First-principles data

r²SCAN gives rock-salt HfN (Fm-3m) (remark: without LO-TO splitting) a top zone-centre optical mode of 500 cm^-1. PBE gives ordered Cd<sub>0.5</sub>Hg<sub>0.5</sub>Se (#156) (+2.4% uniaxial strain along [1-100]) (remark: without LO-TO splitting) a top zone-centre optical mode of 168 cm^-1. PBEsol predicts that a sheet of GaS (remark: without LO-TO splitting) has a top zone-centre optical mode of 361 cm^-1. PET-OMAD-S (machine-learned potential) gives Li2ScTaTe4 (P2/m) (remark: without LO-TO splitting) a top zone-centre optical mode of 297 cm^-1. PET-OMat-S (machine-learned potential) predicts that HfSi<sub>4</sub>C<sub>5</sub> (#160) (remark: without LO-TO splitting) has a top zone-centre optical mode of 887 cm^-1. SevenNet-l3i5 (machine-learned potential) gives SnTiO<sub>2</sub> (#174) (remark: without LO-TO splitting) a top zone-centre optical mode of 596 cm^-1. GFN1-xTB (tight binding) predicts that rocksalt VC (+1% biaxial strain in the (001) plane) (remark: without LO-TO splitting) has a top zone-centre optical mode of 448 cm^-1. PBE gives ordered Ge<sub>0.5</sub>Si<sub>0.5</sub>O<sub>2</sub> (#82) (+2.25% biaxial strain in the (001) plane) (remark: without LO-TO splitting) a top zone-centre optical mode of 988 cm^-1. PBEsol predicts that ordered Sn<sub>0.25</sub>Ge<sub>0.75</sub> (#186) (-0.5% biaxial strain in the (0001) plane) (remark: without LO-TO splitting) has a top zone-centre optical mode of 260 cm^-1. PET-OMat-S (machine-learned potential) predicts that MnFeNi<sub>6</sub> (#225) (remark: without LO-TO splitting) has a top zone-centre optical mode of 298 cm^-1. PBE predicts that ordered In<sub>0.75</sub>Ga<sub>0.25</sub>Sb (#215) (remark: doubtful; without LO-TO splitting) has a top zone-centre optical mode of 184 cm^-1. MACE-MPA-0 (machine-learned potential) predicts that V<sub>6</sub>PN<sub>2</sub> (#162) (remark: without LO-TO splitting) has a top zone-centre optical mode of 513 cm^-1. PET-OMat-S (machine-learned potential) predicts that NaInS2 (R-3m) (remark: without LO-TO splitting) has a top zone-centre optical mode of 271 cm^-1. When NaInS2 (rhombohedral layered, R-3m) is measured, the highest zone-centre phonon is 293 cm⁻¹ (film, 300 K, Raman). PET-OMat-S (machine-learned potential) predicts that Sr<sub>2</sub>FeOsO<sub>6</sub> (#225) (remark: without LO-TO splitting) has a top zone-centre optical mode of 784 cm^-1. PBE predicts that rocksalt CrN (#225) (remark: not the ground state; doubtful; without LO-TO splitting) has a top zone-centre optical mode of 214 cm^-1. In the lab, CrN (Fm-3m) shows a highest zone-centre phonon of 403 cm⁻¹ (film, 300 K, far-infrared ellipsometry). PBE predicts that CsRbSnCl<sub>6</sub> (#216) (remark: without LO-TO splitting) has a top zone-centre optical mode of 282 cm^-1.